Computed values

| Formula | Symmetry | Case | expt. | Functional | Remark | Formation energy [eV per atom] |
|---|---|---|---|---|---|---|
| monoclinic Hf₂Zr₄C₃N₃ | C2/m, No. 12 | - | - | SevenNet-0 (machine-learned potential) | - | -1.4 |
| monoclinic ScBiSb₂Te₆ | Pm, No. 6 | - | - | DFT-LDA | - | -0.4 |
| rhombohedral In₄Ga₄SbAs₃Bi₄ | R3m, No. 160 | - | - | PBE+D3 | doubtful: it includes the strain energy of another functional's geometry | 0.0 |
| triclinic Ge₂HfSiN₄O₂ | P1, No. 1 | - | - | DFT (PBE) | - | -1.1 |
| monoclinic Al₄BP₅ | Cm, No. 8 | - | - | SevenNet-0 (machine-learned potential) | - | -0.5 |
| InSb-I | - | - | formation enthalpy = -30.5 kJ/mol (298.15 K) | DFT-LDA | doubtful: it includes the strain energy of another functional's geometry | -0.1 |
| Hf₄Se₅S₃ | - | two-dimensional structure | - | MACE-MPA-0+D3(BJ) (machine-learned potential) | - | -1.4 |
| cubic Cs3AlF6 | Fm-3m | - | - | DFT (r2SCAN) | - | -3.4 |
| monoclinic ZrTiO₄ (zirconium titanium oxide) | P2/c, No. 13 | - | ZrTiO4 (alloy, Pbcn): formation enthalpy = -2024 kJ/mol (298 K, oxide-melt solution calorimetry) | MACE-MPA-0 (machine-learned potential) | - | -3.3 |
| SrCaSi4 | P2/c | - | - | SCAN | doubtful: it includes the strain energy of another functional's geometry | -0.4 |
| rhombohedral Na₂Li₂Ta₃NbO₁₂ | R3, No. 146 | - | - | DFT-LDA | doubtful: it includes the strain energy of another functional's geometry | -3.1 |
| MgCdZn2O4 | Pm | - | - | DFT (PBEsol) | - | -1.7 |
| monoclinic LaY₅Al₂O₁₂ (lanthanum yttrium aluminum oxide) | Cm, No. 8 | - | - | RPBE | doubtful: it includes the strain energy of another functional's geometry | -3.3 |
| SnSiO4 | Cmmm | - | - | DFT (PBE) | doubtful: it includes the strain energy of another functional's geometry | -1.9 |
| orthorhombic Sc₃Cu₂AuSi₃ (scandium copper gold silicide) | Amm2, No. 38 | - | - | PET-OMAD-S (machine-learned potential) | - | -0.8 |
| hexagonal V₃TaNb₂C₆ (vanadium tantalum niobium carbide) | P6̄, No. 174 | - | - | DFT-LDA | doubtful: it includes the strain energy of another functional's geometry | 0.0 |
| LaIn2Ga4 | Cmm2 | - | - | PET-OMat-S (machine-learned potential) | - | -0.3 |
| anatase TiO2 | I41/amd | - | formation enthalpy = -941.4 kJ/mol (anatase, 298 K) | DFT (PBE) | - | -3.0 |
| orthorhombic TiVGe₂Si₂ | F222, No. 22 | - | - | PET-MAD-S 1.6 (machine-learned potential) | - | -0.4 |
| tetragonal ScInN₂ (scandium indium nitride) | P4/mmm, No. 123 | - | - | PET-MAD-S 1.6 (machine-learned potential) | - | -1.0 |
| tetragonal intermetallic MnFe₂Ni₉ | P4/mmm, No. 123 | - | - | DFT (PBEsol) | - | -0.1 |
| TaWSe4 | C2/m | sheet, 1 layer | - | PBE+D3(BJ) | - | -0.5 |
| trigonal In₂Ga₃AlN₆ (indium gallium aluminum nitride) | P3m1, No. 156 | - | - | revPBE | doubtful: it includes the strain energy of another functional's geometry | -0.2 |
| monoclinic HfCl₄ (hafnium chloride) | P2/c, No. 13 | - | formation enthalpy = -991 kJ/mol, or -2.05 eV/atom | DFT (PBEsol) | doubtful: it includes the strain energy of another functional's geometry | -2.0 |
| monoclinic Sb₃Al₃P₂As₄ | Cm, No. 8 | - | - | DFT (r2SCAN) | doubtful: it includes the strain energy of another functional's geometry | -0.2 |
| hexagonal ZrTiN₂ (zirconium titanium nitride) | P6̄m2, No. 187 | - | - | PET-MAD-S 1.6 (machine-learned potential) | - | -1.9 |
| monoclinic La₂Sc₈AlInN₁₂ | C2/m, No. 12 | - | - | DFT (r2SCAN) | - | -1.7 |
| In3GaTe2Se2 | C2 | - | - | AM05 | - | -0.4 |
| trigonal Al₃GaN₂P₂ | P3m1, No. 156 | - | - | DFT (PBEsol) | - | -0.5 |
| rhombohedral MgCd₂Zn₂Te₅ (magnesium cadmium zinc telluride) | R3m, No. 160 | - | - | r2SCAN+D3(BJ) | doubtful: it includes the strain energy of another functional's geometry | -0.6 |
| tetragonal Al₃NAs₂ | I4̄m2, No. 119 | - | - | PET-OMAD-S (machine-learned potential) | - | -0.5 |
| spinel ZnAl₂S₄ | - | - | - | PET-OMat-S (machine-learned potential) | - | -1.0 |